Ge2VF8 (C2/m), neutral Ge interstitial, 33-atom cell | DD-RSH-CAM (remark: doubtful) | calculated largest eigenvalue gap in the neighborhood of the Fermi level 3.789 eV
Rb2NiCl5 (I4mm), Br substituting for Cl (site 2 of 2), 1 in 20 | HSE06 hybrid DFT | calculated largest eigenvalue gap in the neighborhood of the Fermi level 1.664 eV | calculated E_gap (HOMO-LUMO) 1.664 eV | M_tot per cell 4 μ_B | largest single-site spin moment (m_max) 1.029 μ_B
monoclinic Al6PAs3Sb2 (Pm) | HSE06 hybrid DFT | calculated largest eigenvalue gap in the neighborhood of the Fermi level 1.442 eV | calculated E_gap (HOMO-LUMO) 1.442 eV
HfZr2TiSe8 (P3m1) | HSE06+D3(BJ) | calculated largest eigenvalue gap in the neighborhood of the Fermi level 0.339 eV | calculated E_gap (HOMO-LUMO) 0.339 eV
thortveitite-type YPS, Ag incorporated on the Y sublattice, 16.7% Ag | HSE06 hybrid DFT | calculated largest eigenvalue gap in the neighborhood of the Fermi level 4.236 eV | calculated E_gap (HOMO-LUMO) 2.125 eV | M_tot per cell 2 μ_B | largest single-site spin moment (m_max) 0.872 μ_B
monoclinic rubidium hexatitanate (C2/m) | GW (G₀W₀@r2SCAN) | calculated largest eigenvalue gap in the neighborhood of the Fermi level 4.652 eV | calculated E_gap (HOMO-LUMO) 4.652 eV
rhombohedral Y3InO6 (R-3) | DFT-LDA | calculated largest eigenvalue gap in the neighborhood of the Fermi level 3.533 eV | calculated E_gap (HOMO-LUMO) 3.533 eV [lab value: Y1.5In0.5O3 (alloy, Ia-3): band gap 4.7 eV (film, UV-vis transmission)]
trigonal SiBi4Te7 (P-3m1), Pb incorporated on the Bi sublattice (site 1 of 2), 1 in 16 | DFT-LDA | calculated largest eigenvalue gap in the neighborhood of the Fermi level 0.241 eV | calculated E_gap (HOMO-LUMO) 0.000 eV
chalcopyrite copper aluminum selenide (I-42d), Sn incorporated on the Cu sublattice, 1 in 10 | DFT-LDA | calculated largest eigenvalue gap in the neighborhood of the Fermi level 0.971 eV | calculated E_gap (HOMO-LUMO) 0.000 eV [lab value: undoped CuAlSe2 (chalcopyrite, I-42d): band gap 2.67 eV]
tetragonal Cs2TeCl4Br2 (I4/mmm), neutral Br on the Cl site, 36-atom cell | HISS | calculated largest eigenvalue gap in the neighborhood of the Fermi level 3.240 eV | calculated E_gap (HOMO-LUMO) 3.240 eV
tetragonal Ba5Bi2O2 (P4/mmm), neutral Ba vacancy (14-fold site), 36-atom cell | HSE06 hybrid DFT | calculated largest eigenvalue gap in the neighborhood of the Fermi level 0.777 eV | calculated E_gap (HOMO-LUMO) 0.000 eV
monoclinic In5AlP5As (Pm), Ga incorporated on the In sublattice (site 1 of 5), 1 in 20 | RS-DDH | calculated largest eigenvalue gap in the neighborhood of the Fermi level 1.348 eV | calculated E_gap (HOMO-LUMO) 1.348 eV